{"formula": "Al1 B2 O6 Sr1", "sg": "R-3", "case": "lattice parameters set to SrInB2O6 values", "xc": "PBEsol", "computed band gap [eV]": 0.00}
{"formula": "Ti3GaN2", "sg": "P63/mmc", "case": "at 7.5 GPa", "xc": "r²SCAN", "computed band gap [eV]": 0.00}
{"formula": "Ag4 Co1", "sg": "Ibam", "case": "+1.5% strain along [100], no Poisson relaxation", "xc": "HSE06", "computed band gap [eV]": 0.00}
{"formula": "Ca1 O3 Zn2", "sg": "P3m1", "case": "at 6 GPa", "xc": "HSE06@PBE", "computed band gap [eV]": 3.06}
{"formula": "C10H12N2", "sg": "Cc", "case": "at 1.5 GPa", "xc": "GW (G₀W₀@r2SCAN)", "computed band gap [eV]": 4.72}
{"formula": "Ca2 Hf1 O6 Ti1", "sg": "I4/m", "case": "[100] axis strained uniaxially by +2.4%", "xc": "GW (G₀W₀@r2SCAN)", "computed band gap [eV]": 4.78}
{"formula": "Au1 In3 N4 Sr4", "sg": "I4mm", "xc": "HSE06", "computed band gap [eV]": 0.00}
{"formula": "F3 Li1 Mo1 Na2 O3", "sg": "R3", "xc": "optB88-vdW", "computed band gap [eV]": 3.97}
{"formula": "Ba1 Sb2 Ti1", "sg": "Cmcm", "xc": "HSE12", "computed band gap [eV]": 0.00}
{"formula": "tetradymite-type Bi2Te2Se", "sg": "R-3m", "case": "+1.5% uniaxial strain along [1-100]", "xc": "LDA (VWN)", "remark": "doubtful: the gap is so narrow that the bands may be crossed or inverted", "computed band gap [eV]": 0.09, "experiment": "unstrained Bi2Te2Se (kawazulite, rhombohedral tetradymite-type, R-3m): band gap = 0.28 eV (295 K, infrared transmission)"}
{"formula": "Mg2AgF5", "sg": "Cmcm", "case": "+2% biaxial strain in the (001) plane", "xc": "r2SCAN+D4", "computed band gap [eV]": 2.77}
{"formula": "Ag2In2STe3", "sg": "C2", "case": "at 6 GPa", "xc": "HSEsol", "computed band gap [eV]": 1.35}